Within DFT (r2SCAN), potassium auride (Cmcm) is found to have a volume per atom of 32.2 Å^3/atom.
BeSc<sub>2</sub>S<sub>4</sub> (Fd-3m) was studied in r²SCAN+rVV10, where its volume per atom equals 18.8 Å^3/atom.
mercury(II) bromide (Fd-3m) was studied in r²SCAN+rVV10, where its volume per atom equals 30.1 Å^3/atom. In experiments on HgBr2 (Cmc21), the volume is 32.73 Å³/atom (diffraction).
SrCaTa2O4N2 (P21) was studied in hybrid DFT (HSE06), where its volume per atom equals 12.7 Å^3/atom.